ordered Zr0.75Ti0.25N (I4/mmm), (100) surface plane, 6.7 Å film | r2SCAN+SOC | vacuum work function: 2.21 eV
ZnVSrF6 (P312), (11-20) surface plane, 5.4 Å film | PBEsol | maximum atom-resolved spin moment: 2.169 μB
rutile TiO2 (P42/mnm), (110) surface, 13.0 Å film | SCAN | E_vac − E_VBM: 7.75 eV [measured: ionisation energy = 8 eV ((110) face)]
Tl2BeGeTe4 (I-42m) | HSE06 | calculated max. energy gap near E_F: 0.879 eV | calculated electronic gap between occupied and empty levels: 0.879 eV
perovskite SrIrO3 (Pnma) | MS-B86bl | DOS within ~0.4 eV of E_F: 0.617 states/eV per atom
Ni4Pt3PdFe6 (P1) | PBEsol | calculated energy band gap: 0.00 eV
La6PSb5 (C2/m), (010) surface, 20.3 Å film | r2SCAN | vacuum work function: 3.79 eV
SnInAg3AuNi6 (P3m1) | PET-OMat-S (machine-learned potential) | G_Hill: 36.19 GPa | modulus of elasticity (Hill average): 97.92 GPa | elastic stiffness c11: 160.7 GPa | elastic stiffness c12: 83.54 GPa | elastic stiffness c13: 80.94 GPa | elastic stiffness c33: 189.2 GPa
InCu2Lu2 (P4/mbm), (100) surface plane, 10.9 Å film | r2SCAN | vacuum work function: 3.36 eV
HgKS (C2/m), (001) surface plane, 21.3 Å film | r2SCAN | surface formation energy: 0.20 J/m2
titanium disulfide (I4/m), neutral missing sulfur atom (site 1 of 2), 36-atom cell, Ti-rich | LDA (remark: doubtful: it includes the strain energy of another functional's geometry) | defect formation energy: -0.06 eV
Ni3GeSe4 (I-42m), (100) surface plane, 13.4 Å film | HSE06 | vacuum work function: 5.00 eV